Simulation summary

With PET-OMat-S+D3(BJ) (machine-learned potential), we obtain for HgCd3Sb4S8Cl4 (#6) a ΔE_f of -0.7 eV per atom. Calculations on Ti2Zr2HfN5 (#139) with GGA-PBE yield a ΔE_f of -1.7 eV per atom. With LDA, we obtain for Ca4PSbO (#107) a ΔE_f of -1.9 eV per atom. Calculations on TiHfSrBaO6 (#47) with revPBE (remark: doubtful: it includes the strain energy of another functional's geometry) yield a ΔE_f of -3.3 eV per atom. With GGA-PBE, we obtain for Al2In3P3As2 (#8) a ΔE_f of -0.4 eV per atom. Calculations on NaCl-type ScSb with PBE+rVV10L (remark: doubtful: it includes the strain energy of another functional's geometry) yield a ΔE_f of -0.9 eV per atom. In experiments on it, the formation enthalpy is -224 kJ/mol (298 K, direct synthesis calorimetry). With PET-OMat-S (machine-learned potential), we obtain for CrB-type CaSi a ΔE_f of -0.5 eV per atom. Experimentally, it has a formation enthalpy of -99.2 kJ/mol, or -0.514 eV per atom (give or take 0.023, at 298 K, from vapour pressures by Knudsen effusion). Calculations on Ga5PAs2Sb2 (#160) with SevenNet-0 (machine-learned potential) yield a ΔE_f of -0.2 eV per atom. With GGA-PBE, we obtain for chalcopyrite GaCuSe2 (#122) (remark: doubtful: it includes the strain energy of another functional's geometry) a ΔE_f of -0.5 eV per atom. As measured, it has a formation enthalpy of -316.6 kJ/mol, or -0.8203 eV/atom. With GGA-PBE, we obtain for SrRu2As2 (I4/mmm) (remark: doubtful: it includes the strain energy of another functional's geometry) a ΔE_f of -0.6 eV per atom. With r2SCAN+rVV10, we obtain for a sheet of In2TeSe (#160) (number of layers: 1) (remark: doubtful: it includes the strain energy of another functional's geometry) a ΔE_f of -0.5 eV per atom. Calculations on SnLi2GeN2O2 (#7) with GGA-PBEsol yield a ΔE_f of -1.1 eV per atom.